Computed values

| crystal | space group | system | theory | remark | result | measured |
|---|---|---|---|---|---|---|
| hexagonal La2O3 | P-3m1 | - | r²SCAN | doubtful | harmonic average of the effective mass of holes over crystal directions 1.972 m_e | - |
| SnCdSSe | - | two-dimensional crystal | SCAN | doubtful | IP 4.28 eV | - |
| monoclinic InSe | C2/m | +2.25% uniaxial strain along [010], other dimensions held | PBE0@PBE | - | computed band gap 1.72 eV | unstrained InSe (phase not stated): band gap = 1.2 eV (direct, bulk) |
| vacancy-ordered double perovskite Rb2WCl6 | Fm-3m | -2% biaxial strain in the (111) plane | GGA-PBEsol | - | volume per atom 25.5 A^3/atom | unstrained Rb2WCl6 (Fm-3m): volume = 27.42 Å³/atom (293 K, diffraction) |